Computed values

compound & space group & system & functional & remark & result & measured \\
\hline
TaW2N3 & P-62c & - & DFT (PBEsol) & - & N(E) within ~0.4 eV of E$_F$ 0.435 states/eV per atom & - \\
Fe3Co & Cmmm & +1.6% uniaxial strain along [100] & DFT (PBEsol) & - & unit cell dimension a 2.829 Å; cell length b 3.943 Å; unit cell dimension c 7.885 Å; density ρ 8.552 g/cm3; average nearest-neighbor distance ⟨d$_{NN}$⟩ 2.418 Å; smallest first-neighbour distance of iron 2.415 Å & - \\
Ni$_2$MnIn intermetallic & Fm$\bar{3}$m & - & DFT (PBEsol) & - & E$_{form}$ -0.09 eV/atom & formation enthalpy = -98 kJ/mol (give or take 0.021, by direct reaction calorimetry) \\
strontium zirconium ruthenium oxide (Sr$_2$ZrRuO$_6$) & P4/mbm & uniaxially strained by -1% along [110] & optB88-vdW & - & atomic volume 13.1 Å3/atom & - \\
ordered Sn$_{0.125}$Si$_{0.875}$ & P$\bar{4}$3m & biaxially strained by +0.5% in the (001) plane & DFT (PBE) & - & atomic volume 22.2 Å3/atom & - \\
tantalum tungsten molybdenum selenide (TaWMo$_2$Se$_8$) & P$\bar{6}$m2 & - & PBE+D3(BJ) & - & unit cell dimension a 3.318 Å; unit cell dimension c 25.40 Å; density ρ 8.150 g/cm3; average nearest-neighbor distance ⟨d$_{NN}$⟩ 2.547 Å & - \\
lithium indium tin oxide (LiInSn$_2$O$_6$) & Pmm2 & - & DFT (PBE) & - & computed min. direct gap 1.036 eV & - \\
ordered Mg$_{0.5}$Zn$_{0.5}$O & P3m1 & biaxially strained by +1.5% in the (0001) plane & DFT (PBEsol) & - & unit cell dimension a 3.316 Å; unit cell dimension c 5.032 Å; density ρ 4.216 g/cm3; average nearest-neighbor distance ⟨d$_{NN}$⟩ 1.984 Å; smallest first-neighbour distance of magnesium 1.977 Å; maximum first-shell bond length around magnesium 1.998 Å & - \\
silver copper oxide (AgCuO) & Cmme & under 10 GPa & PBE+D3(BJ) & doubtful: it relaxed to a cell whose proportions differ from the given one's by over 8% & lowest zone-center optical phonon frequency (negative if imaginary) -34.95 cm^-1 & - \\
magnesium calcium mercury oxide (Mg$_2$CaHgO$_4$) & R3m & - & PBE+D3(BJ) & - & hole effective mass (harmonic mean over directions) 1.334 m_e & - \\
SnGeSi14 & P-4m2 & - & GFN1-xTB (tight binding) & - & lowest zone-center optical phonon frequency (negative if imaginary) 70.42 cm^-1 & - \\
scandium orthotantalate & Cmc2$_1$ & under 15 GPa & r2SCAN meta-GGA & - & unit cell dimension a 3.694 Å; cell length b 14.70 Å; unit cell dimension c 5.036 Å; density ρ 7.041 g/cm3; average nearest-neighbor distance ⟨d$_{NN}$⟩ 1.924 Å; smallest first-neighbour distance of scandium 2.020 Å & - \\
zinc-blende GaP & F-43m & +2.4% biaxial strain in the (001) plane, other dimensions held & PBE+D3 & without LO-TO splitting & highest phonon wavenumber at q = 0 (without LO–TO splitting) 339 cm^-1 & unstrained GaP (F-43m): highest zone-centre phonon = 364.8 cm⁻¹ (far-infrared ellipsometry) \\
AuGaBi$_2$ intermetallic & P3m1 & - & PET-OMat-S (machine-learned potential) & - & C$_{44}$ 1.95 GPa; Poisson's ratio (Hill) 0.457; polycrystalline longitudinal sound velocity 2.220 km s⁻¹; transverse sound velocity v$_t$ of the polycrystalline aggregate 0.628 km s⁻¹; Debye temperature from elastic constants 66.13 K & - \\
ordered Ge$_{0.7}$Si$_{0.3}$ & R3m & - & HSEsol & - & computed energy band gap 0.98 eV & - \\
Ge$_3$Cr$_2$As$_4$ & P6$_3$/mmc & - & DFT (PBE) & - & E$_{form}$ 0.20 eV/atom & - \\
lithium metagermanate & Cmc2$_1$ & biaxially strained by -0.8% in the (001) plane & HSE06@PBE & - & computed min. direct gap 5.622 eV & unstrained Li2GeO3 (Cmc21): optical gap = 6.0 eV \\
AuGa$_2$ intermetallic & P4/mmm & - & WC & - & N(E) within ~0.2 eV of E$_F$ 0.343 states/eV per atom & - \\
AlBP$_2$ & P$\bar{6}$m2 & - & PBE+D3(BJ) & doubtful: the cell's symmetry or starting geometry may have kept it from a lower structure & atomic volume 15.4 Å3/atom & - \\
Ga$_2$Al$_2$N$_3$As & Cm & biaxially strained by +3% in the (010) plane & r2SCAN meta-GGA & - & N(E) within ~0.2 eV of E$_F$ 0.079 states/eV per atom & - \\
titanium cadmium tin carbide (Ti$_4$CdSnC$_2$) & P$\bar{6}$m2 & - & TPSS & - & N(E) within ~0.2 eV of E$_F$ 0.386 states/eV per atom & - \\
rhombohedral BaTiO3 & R3m & -2.4% uniaxial strain along [1-100] & DFT-LDA & - & computed energy band gap 2.35 eV & BaTiO3 (P4mm): band gap = 3.2 eV (undoped) \\
ScGa2AlN4 & P-42m & - & revPBE & - & atomic volume 12.4 Å3/atom & - \\
Pd2Si & P63/mmc & - & r2SCAN meta-GGA & - & density ρ 9.435 g/cm3; average nearest-neighbor distance ⟨d$_{NN}$⟩ 2.534 Å; unit cell dimension a 4.169 Å; unit cell dimension c 5.633 Å; avg. 1NN shell distance (Pd site) 2.747 Å & Pd2Si (P-62m): density = 9.6 g/cm³ \\
Sn2SiGe3 & P3m1 & +0.75% biaxial strain in the (0001) plane & DFT (PBEsol) & - & strain energy 1.066 meV atom⁻¹; average in-plane normal stress (+ tensile, − compressive) 1.010 GPa & - \\
strontium manganese iron oxide (Sr$_2$MnFeO$_6$) & Fm$\bar{3}$m & under 2.5 GPa & SevenNet-l3i5 (machine-learned potential) & - & atomic volume 11.8 Å3/atom & - \\
ordered Cs$_{0.25}$K$_{0.75}$Cl & Pm$\bar{3}$m & biaxially strained by +1.6% in the (001) plane & CHGNet 0.3.0 (machine-learned potential) & - & lowest zone-center optical phonon frequency (negative if imaginary) 26.93 cm^-1 & - \\
yttrium indium gallium nitride (YInGa$_6$N$_8$) & C2/m & - & r²SCAN+D3(BJ)-ATM & - & atomic volume 10.6 Å3/atom & - \\
SnS & - & sheet & WC & - & ionization energy 4.46 eV & - \\
ordered Pb$_3$P$_{0.5}$As$_{1.5}$ & R$\bar{3}$m & - & DFT (PBEsol) & - & computed energy band gap 0.00 eV & - \\
ZrO2 & P42/nmc & -1.2% biaxial strain in the (001) plane & DFT (PBEsol) & - & strain energy 6.160 meV atom⁻¹; average in-plane normal stress (+ tensile, − compressive) -7.095 GPa & - \\
Pt3Zn3AlGe & Amm2 & - & PW91 & doubtful: it includes the strain energy of another functional's geometry & E$_{form}$ -0.43 eV/atom & - \\